First-principles data

crystal & symmetry & system & theory & remark & result & observed \\
\hline
TaGa2Al & I-4m2 & - & PBEsol & - & resistivity times mean free path, ρλ (mean over directions) 51.55 10⁻¹⁶ Ω m²; resistivity times mean free path, ρλ (in the basal plane) 51.38 10⁻¹⁶ Ω m²; resistivity times mean free path, ρλ (along c) 51.90 10⁻¹⁶ Ω m²; Poisson's ratio (Hill average) 0.216; longitudinal speed of sound in a polycrystal 5.453 km/s; transverse speed of sound in a polycrystal 3.282 km/s & - \\
ordered KMgSb0.5P0.5 & P2_1/m & superlattice, 2/2 stacking & AM05 & - & energy of formation -0.62 eV per atom & - \\
CuSc2Si2 & P4/mbm & - & WC & - & density of states within about 0.2 eV of the Fermi level 0.557 states/eV per atom & - \\
CuEuGe3 & I4mm & - & r2SCAN & - & net moment 1.39 μB per atom & - \\
MnNiTaTi & F-43m & -0.5% equibiaxial strain in (001) & HSE06 & - & density of states within about 0.2 eV of the Fermi level 0.844 states/eV per atom; mean Fermi velocity 3.411 10⁵ m/s; energy relative to the unstrained cell 0.301 meV/atom; mean in-plane stress, positive in tension -0.796 GPa & - \\
AgPdY2 & Fm-3m & - & MACE-MPA-0 (machine-learned potential) & - & energy of formation -0.60 eV per atom & - \\
ordered Ga0.5Al1.5AsBi & P3m1 & lattice parameters set to GaAl3As2Sb2 values & HSE06 & without LO-TO splitting & top optical phonon 382 cm⁻¹ & - \\
L12 PdCu3 & Pm-3m & - & RPA@r2SCAN & - & energy of formation -0.13 eV per atom & - \\
CuMn4Zr & F-43m & - & LDA & - & density of states within about 0.4 eV of the Fermi level 1.248 states/eV per atom & - \\
Al2CuNi & Fm-3m & - & HSE12s & - & bulk modulus 147 GPa & - \\
Al2GaP3 & I-4m2 & - & DD-r2SCANH & - & calculated band gap 2.42 eV & - \\
Ag2AuTi & I4/mmm & lattice parameters set to ScAuAg2 values & PBEsol+DMFT & - & calculated band gap 0.00 eV & - \\
Ga3Al2N2As3 & I-4m2 & - & r2SCAN & - & volume 17.2 Å³ per atom & - \\
ordered In0.75Al0.25P0.25As0.75 & Cm & - & PBE0 & - & calculated band gap 1.65 eV & - \\
Hf5Ni3 & P4/mmm & - & r2SCAN & - & volume 17.4 Å³ per atom & - \\
Cl6Cs2LiSb & Fm-3m & - & LDA & - & calculated band gap 2.77 eV & - \\
Ag3Ge2LiO6 & P2_1 & - & HSE06 & doubtful: the cell and its end members may not have kept one structure & energy of mixing from Ag2GeO3 and Li2GeO3 in the P212121 structure 2.803 meV/atom & - \\
zinc-blende cadmium sulfide & - & -1% uniaxial deformation along [001] & PET-OMAD-S (machine-learned potential) & - & volume 24.7 Å³ per atom & unstrained CdS (F-43m): volume = 24.81 Å³/atom (diffraction) \\
AlF6Sr & Fm-3m & - & HSE06 & - & energy of formation -3.15 eV per atom & - \\
AgInO4Zn2 & I-42m & -2% uniaxial deformation along [110] & PBEsol & - & volume 13.6 Å³ per atom & - \\
ordered Ba0.5Sr0.5Cl2 & R-3m & - & rev-vdW-DF2 & - & volume 31.0 Å³ per atom & - \\
ordered Ga0.75Al0.25P0.25As0.75 & P3m1 & -2% equibiaxial strain in (0001) & r2SCAN & - & volume 21.4 Å³ per atom & - \\
AlAuTi & F-43m & - & PET-MAD-S 1.6 (machine-learned potential) & - & lowest optical phonon at the zone centre (negative if imaginary) 214.3 cm⁻¹; mean lattice thermal conductivity at 300 K 16.76 W/(m K); mean lattice thermal conductivity at 300 K with a single isotope of each element 16.92 W/(m K) & - \\
PbSi5 & C2/m & +2.4% biaxial strain in the (001) plane & HSE06 & - & volume 23.6 Å³ per atom & - \\
K2MgH3F & Immm & +2% biaxial strain in the (001) plane & PBEsol & - & lowest optical phonon at the zone centre (negative if imaginary) 104.3 cm⁻¹; mean electronic relative permittivity 2.844; long-wavelength refractive index (mean over directions) 1.686 & - \\
BrCl4Cs2OTa & I4mm & - & r2SCAN & - & calculated band gap 2.64 eV & - \\
InNbSn & Cmcm & - & BEEF-vdW & - & energy of formation 0.08 eV per atom & - \\
Br6Na2Th & P-31m & - & PET-OMat-S+D3(BJ) (machine-learned potential) & - & volume 32.7 Å³ per atom & - \\
MgLa2SnO6 & R-3 & - & SCAN & - & volume 12.8 Å³ per atom & - \\
C3TaW3Zr2 & P3m1 & - & HSE06 & - & density of states within about 0.2 eV of the Fermi level 0.345 states/eV per atom & - \\
GeGa2O4 & Ama2 & -2% biaxial strain in the (010) plane & PBEsol & - & calculated band gap 3.32 eV & - \\
B2Mo2Pt & Immm & - & HSE06 & - & density of states within about 0.2 eV of the Fermi level 0.338 states/eV per atom & - \\